First-principles data

PET-OMat-S (machine-learned potential) run on Hf3ZrS2 (space group P-3m1) finished: bulk modulus B0 = 131 GPa
MACE-MPA-0 (machine-learned potential) run on tetragonal V2Ir3In (space group P4/mmm, no. 123) finished: min. optical phonon freq. at Γ (imag. as negative) = 28.07 cm^-1
DFT-PBEsol run on orthorhombic barium trisulfide (BaS3) (space group Aea2, no. 41), ε_[010] = -2.4%, uniaxial (remark: doubtful) finished: static dielectric constant = 10.2
DFT-HSE06 run on RbLi2As (space group R-3m) finished: conduction-band effective mass = 0.22 m_0
DFT-r2SCAN run on orthorhombic MnFe3Al6 (space group Amm2, no. 38) (remark: doubtful) finished: volume = 12.8 Å³/atom
optB86b-vdW run on cubic ScCuZn2 (space group Fm-3m, no. 225) finished: computed bandgap = 0.00 eV
DFT-PBEsol run on In4BAs5 (space group I-4) (remark: without LO-TO splitting) finished: highest phonon wavenumber at q = 0 (without LO–TO splitting) = 542 cm^-1
DFT-PBEsol run on orthorhombic Ga4InSb5 (space group Imm2, no. 44) finished: elastic Debye temperature θD = 238.1 K
DFT-PBEsol run on rhombohedral CdAl4As4S (space group R3m, no. 160), (10-10) biaxial strain, ε∥ = +1%, ε⊥ = 0 (remark: doubtful) finished: orientationally averaged electronic relative permittivity εr,∞ = 9.008, orientationally averaged refractive index in the long-wavelength limit = 3.001
mTASK run on rhombohedral GeSbSe3 (space group R-3, no. 148) finished: orientationally averaged effective hole mass (harmonic average) = 0.330 m_0
MS0 run on trigonal CdPbTeO6 (space group P312, no. 149) finished: volume = 13.7 Å³/atom
DFT-PBEsol run on monoclinic barium platinate (BaPtO3) (space group C2/m, no. 12) finished: orientationally averaged electronic relative permittivity εr,∞ = 5.164, orientationally averaged refractive index in the long-wavelength limit = 2.272
DFT-PBEsol run on tetragonal BaGa3Mg (space group I4mm, no. 107) (remark: without LO-TO splitting) finished: highest phonon wavenumber at q = 0 (without LO–TO splitting) = 258 cm^-1
HISS run on rhombohedral Hg7Se4Te3 (space group R3m, no. 160) finished: computed bandgap = 0.00 eV
rSCAN run on zinc-blende aluminum arsenide, -0.75% isotropic strain within the (110) plane finished: volume = 22.6 Å³/atom; vs experimental value: unstrained AlAs (F-43m): volume 22.67 Å³/atom (diffraction)
DFT-PBEsol run on tetragonal Y2GaAl (space group P4/mmm, no. 123) finished: average DOS within approximately ±0.2 eV of the Fermi level = 0.376 states/eV per atom, avg. Fermi velocity vF = 4.882 10⁵ m/s, arithmetic mean of the Voigt and Reuss shear moduli = 35.37 GPa, Young's modulus (Voigt–Reuss–Hill average) = 90.90 GPa, C11 = 90.60 GPa, C12 = 60.34 GPa